Task: estimate the SOGGA result for HfPd (P4/nmm).
Answer: volume 17.5 Å³/atom

Q: What does HSE06 give for InSn (P4/mmm) (at 2 GPa)?
A: The volume is 26.1 Å³/atom.

Experiment gives unstrained CoGa (Pm-3m) a volume of 11.92 Å³/atom (diffraction).
Task: estimate the r2SCAN-L result for B2 CoGa (Pm-3m) (+2% biaxial strain in the (111) plane).
Answer: volume 11.9 Å³/atom

Q: What does r2SCAN+SOC give for BaAg₃Si (R3m)?
A: The volume is 23.8 Å³/atom.

Q: What does PET-OMat-S (machine-learned potential) give for LaAgAlSi₂ (I4mm)?
A: The volume is 20.3 Å³/atom.

Q: What does r2SCAN give for Ag₃NbS₂Se₂ (Cmm2)?
A: The volume is 28.7 Å³/atom.

Q: What does HSE06 give for PbBe₇S₅Se₃ (P3m1)?
A: The volume is 17.1 Å³/atom.

Experiment gives unstrained BaNiO3 (P63mc) a volume of 13.20 Å³/atom (diffraction).
Q: What does r2SCAN give for BaNiO₃ (P6₃mc) (+1.6% uniaxial strain along [1-100]) (remark: doubtful)?
A: The volume is 13.3 Å³/atom.

Task: estimate the LDA result for ordered In₀.₅Ga₀.₅As₀.₇₅Sb₀.₂₅ (P3m1).
Answer: volume 26.3 Å³/atom

Q: What does SevenNet-l3i5 (machine-learned potential) give for Cs3CuF6 (P-1) (at 2 GPa) (remark: doubtful)?
A: The volume is 20.1 Å³/atom.

Task: estimate the Stillinger-Weber (force field) result for ordered Cd₀.₇₅Hg₀.₂₅S₀.₇₅Se₀.₂₅ (R3m).
Answer: volume 25.6 Å³/atom

Q: What does r2SCAN+rVV10 give for ordered Sb₂Se₀.₅Te₂.₅ (R-3m)?
A: The volume is 31.9 Å³/atom.

Measurements on AlN (P63mc) find a volume of 10.43 Å³/atom (diffraction).
Q: What does PBEsol give for AlN (P42/mnm)?
A: The volume is 10.9 Å³/atom.

Task: estimate the PBEsol result for VW₂ (I4/mmm).
Answer: volume 14.7 Å³/atom

Task: estimate the HSE06 result for ordered VTa₀.₅Nb₀.₅C₂ (Pmm2).
Answer: volume 9.9 Å³/atom

Task: estimate the rVV10 result for BiGa₃Te₆ (R3m).
Answer: volume 30.0 Å³/atom